PBEsol predicts that a titanium(II) selenide(001) slab in Pnma (t_film = 12.3 Å) has a work function of 4.0 eV.
PBEsol gives Ga2Sc2SiO8 in C2/m (remark: doubtful) a hole mass (harmonic mean over directions) of 2.595 m_e.
PBEsol+D3 gives a neutral Al vacancy defect (VAl) in ordered Ga0.5Al0.5N in R-3m (supercell of 32 atoms) (remark: doubtful: the moment doesn't fit the electron count, so bands are partly filled on this k-mesh) a theoretical widest gap near the Fermi level of 1.756 eV and a theoretical gap between filled and empty levels of 0.000 eV.
HSE06 predicts that an Al2NP(11-20) slab in P3m1 (t_film = 6.9 Å) has an electron affinity of 3.4 eV.
MACE-MPA-0 (machine-learned potential) gives an ordered Zr0.5Ti0.5N(010) slab in Pmmn (t_film = 8.9 Å) a surface energy of 1.3 J/m².
PET-OMAD-S (machine-learned potential) gives Al2PAs in R3m (remark: without LO-TO splitting) a highest zone-center phonon frequency of 437 cm⁻¹.
PBEsol gives a PdCs2I6(100) slab in I4/mmm (t_film = 4.6 Å) an electron affinity of 4.7 eV.
PBEsol gives IrCo2Mn3Ge6 in Cmmm (remark: doubtful: the cell and its end members may not have kept one structure) an energy of mixing from MnCoGe2 and MnIrGe2 in the P6/mmm structure of -16.47 meV/atom.
mBJ gives ZrAl2O5 in Cmcm a mean electron effective mass of 4.45 electron masses.
MACE-MPA-0 (machine-learned potential) gives a FeZrRbAs2(100) slab in I-4m2 (t_film = 6.3 Å) a surface energy of 0.8 J/m².
HSE03 gives a substitutional Bi impurity at the Sn site (BiSn) (next to 3 S and 3 Se) in Sn2PbSSe2 in P3m1 (Bi doping level: 25%) a theoretical gap between filled and empty levels of 0.000 eV.
r2SCAN+rVV10 gives a substitutional Cl impurity at the C site (ClC) in ordered Hf0.5Zr0.5C in R-3m (on 1 of 32 sublattice sites) (remark: doubtful: the k-mesh, or the interpolation on it, may be too coarse) a density of states within about 0.4 eV of the Fermi level of 0.159 states/eV per atom.
r²SCAN predicts that B2PN in P-4m2 has a lattice constant a of 2.903 Å and a lattice constant c of 4.137 Å.
HSE06@PBE predicts that a sheet of WO2 in R3m (1 layer) (remark: doubtful: the step to a band edge, which was taken from another method's bands, may not hold here) has a theoretical band gap of 2.3 eV.
SevenNet-0 (machine-learned potential) gives a neutral Zn vacancy defect (VZn) in ZnMg2O3 in P2_1/m (24-atom simulation cell, with respect to the elemental phases) a formation energy of 4.8 eV.
PBE0@PBE gives InGaN2 in P3m1 a theoretical widest gap near the Fermi level of 1.968 eV and a theoretical gap between filled and empty levels of 1.968 eV. Experiment gives In0.5Ga0.5N (alloy, wurtzite, P63mc) a band gap of 1.75 eV (film, 295 K, optical absorption).